{"formula": "LiAlO2", "sg": "P3m1", "xc": "rigid-ion Morse (force field)", "volume [A^3/atom]": 9.7, "experiment": "LiAlO2 (P41212): volume = 10.43 Å³/atom (345 K, diffraction)"}
{"formula": "ordered Al0.25Ga0.75Sb", "sg": "P-43m", "xc": "PBEsol", "volume [A^3/atom]": 28.8}
{"formula": "InH2F", "sg": "P4/mmm", "xc": "PW91", "volume [A^3/atom]": 15.8}
{"formula": "hexagonal CdSe", "case": "+2% strain applied along the [0001] axis", "xc": "PBE", "volume [A^3/atom]": 30.2, "experiment": "unstrained CdSe (P63mc): volume = 28.05 Å³/atom (diffraction)"}
{"formula": "K2SeBr6", "sg": "Fm-3m", "case": "+2% strain applied along the [111] axis", "xc": "PBE", "volume [A^3/atom]": 34.1, "experiment": "unstrained K2SeBr6 (Fm-3m): volume = 30.91 Å³/atom (diffraction)"}
{"formula": "ScVSi2", "sg": "Pmma", "case": "at 2.5 GPa", "xc": "MACE-MPA-0 (machine-learned potential)", "volume [A^3/atom]": 14.5}
{"formula": "Pt6CoMn", "sg": "Pmm2", "xc": "MACE-MPA-0 (machine-learned potential)", "volume [A^3/atom]": 15.0}
{"formula": "V2Fe2CoO8", "sg": "Cmce", "xc": "PBE+U", "volume [A^3/atom]": 11.8}
{"formula": "MgCd2ZnSe4", "sg": "Pm", "xc": "PBEsol", "volume [A^3/atom]": 26.2}
{"formula": "ordered Al1.5Ga0.5O3", "sg": "Cm", "xc": "PBE", "volume [A^3/atom]": 10.0}
{"formula": "Sn3Ag2", "sg": "P-3m1", "case": "-1% strain applied along the [11-20] axis", "xc": "PET-OMat-S (machine-learned potential)", "remark": "doubtful: it relaxed to a cell whose proportions differ from the given one's by over 8%", "volume [A^3/atom]": 25.1}
{"formula": "CuAl", "sg": "P-6m2", "xc": "PET-OMAD-S (machine-learned potential)", "volume [A^3/atom]": 13.2, "experiment": "CuAl (C2/m): volume = 14.03 Å³/atom (diffraction)"}
{"formula": "Cu5AgI6", "sg": "Pm", "case": "+1.5% strain applied along the [010] axis", "xc": "PBE", "volume [A^3/atom]": 29.5}
{"formula": "NbTaS5", "sg": "Amm2", "case": "under an applied pressure of 3 GPa", "xc": "optB88-vdW", "volume [A^3/atom]": 23.9}
{"formula": "BaSrHf2O6", "sg": "P4/mmm", "case": "+1.6% uniaxial strain along [100]", "xc": "PBEsol", "volume [A^3/atom]": 14.2}
{"formula": "SnSi2", "sg": "P6/mmm", "xc": "PBE", "volume [A^3/atom]": 20.3}
{"formula": "GaAl2As3", "sg": "Imm2", "case": "-3.6% uniaxial strain along [100]", "xc": "LDA", "volume [A^3/atom]": 22.0}
{"formula": "Ag3Co", "sg": "P-6m2", "case": "biaxially strained by +2% in the (0001) plane", "xc": "PBE", "volume [A^3/atom]": 16.6}
{"formula": "Ni2AsBr", "sg": "P-4m2", "xc": "PBEsol", "volume [A^3/atom]": 17.8}
{"formula": "ordered BeSe0.25S0.75", "sg": "P-43m", "xc": "r2SCAN", "volume [A^3/atom]": 15.1}
{"formula": "rhombohedral WS2", "xc": "LDA", "volume [A^3/atom]": 17.0, "experiment": "volume = 17.74 Å³/atom (diffraction)"}
{"formula": "HfCuTeSe", "sg": "R3m", "case": "at 8 GPa", "xc": "PBE", "volume [A^3/atom]": 19.8}
{"formula": "SiO2", "sg": "Cc", "xc": "PBE", "volume [A^3/atom]": 15.8, "experiment": "volume = 14.74 Å³/atom (diffraction)"}
{"formula": "AgAl", "sg": "P-6m2", "case": "-0.8% biaxial strain in the (0001) plane", "xc": "LDA", "volume [A^3/atom]": 15.6, "experiment": "unstrained AgAl (R-3m): volume = 17.18 Å³/atom (diffraction)"}
{"formula": "Ru2TiNbO8", "sg": "P2/m", "xc": "PBEsol", "volume [A^3/atom]": 10.7}
{"formula": "VNbTa2O10", "sg": "Pm", "case": "+1% strain applied along the [100] axis", "xc": "PBE", "volume [A^3/atom]": 13.9}
{"formula": "FeMgO2", "sg": "R-3m", "case": "biaxially strained by +0.8% in the (0001) plane", "xc": "PBEsol", "volume [A^3/atom]": 9.6}
{"formula": "1T-HfSe2", "sg": "P-3m1", "case": "-0.8% biaxial strain in the (0001) plane", "xc": "PBE+D3(BJ)", "volume [A^3/atom]": 23.9}
{"formula": "ordered W0.5Mo0.5O3", "sg": "Pmma", "case": "biaxially strained by +2% in the (100) plane", "xc": "PBE", "volume [A^3/atom]": 15.0}
{"formula": "ordered PdSe0.75S1.25", "sg": "R3", "xc": "PET-OMAD-S (machine-learned potential)", "volume [A^3/atom]": 17.8}
{"formula": "Ga2NiLi", "sg": "Fm-3m", "xc": "SevenNet-0 (machine-learned potential)", "volume [A^3/atom]": 13.0}
{"formula": "Ni2PdCoSi8", "sg": "Cm", "case": "biaxially strained by -0.8% in the (001) plane", "xc": "r2SCAN", "volume [A^3/atom]": 13.4}